DFT (PBEsol) gives monoclinic ZrO2 [P21/c] a volume per atom of 11.6 Å³ per atom. In experiments on it, the volume is 11.88 Å³/atom (diffraction).
DFT (PBEsol) gives ordered Hf0.6Zr0.4O2 [R-3m, rhombohedral] a volume per atom of 10.7 Å³ per atom.
DFT (PBE) gives CrMo2Sc [P2/m, monoclinic] a volume per atom of 15.8 Å³ per atom.
DFT (PBEsol) gives Ag [Fm-3m] (+2% uniaxial strain along [001]) a volume per atom of 16.7 Å³ per atom. In experiments on unstrained Ag (Fm-3m), the volume is 16.87 Å³/atom (diffraction).
DFT (PBE) gives magnesium telluride [P63mc, hexagonal] a volume per atom of 34.5 Å³ per atom.
PBE+D3(BJ) gives BiSbSe3 [C2/m, monoclinic] a volume per atom of 26.6 Å³ per atom.
r2SCAN meta-GGA predicts that CFKO3Sr [P-6m2, hexagonal] (-0.75% [0001] uniaxial strain) has a volume per atom of 16.0 Å³ per atom. When unstrained CFKO3Sr (P-6m2) is measured, the volume is 16.07 Å³/atom (293 K, diffraction).
DFT (PBEsol) gives GaInSeTe [Ima2, orthorhombic] ((001) in-plane biaxial strain of -3.6%) a volume per atom of 25.6 Å³ per atom.